First-principles data

1. BaIrSbF (P4/mmm): r2SCAN, Reuss's bound at 300 K BR (300 K, r2SCAN) 65 GPa
2. γ′-Fe3PtN: r2SCAN+rVV10, Reuss's bound at 300 K BR (300 K, r2SCAN) 211.1 GPa
3. NaGa4 (#139): r2SCAN, Reuss's bound at 300 K BR (300 K, r2SCAN) 46.4 GPa
4. NaLiF2 (Fd-3m): r2SCAN, Reuss's bound at 300 K BR (300 K, r2SCAN) 53.1 GPa
5. ε-iron oxyhydroxide: r2SCAN+rVV10, Reuss's bound at 300 K BR (300 K, r2SCAN) 137 GPa; vs experiment: bulk modulus 142.8 GPa (powder, energy-dispersive XRD in a multi-anvil press)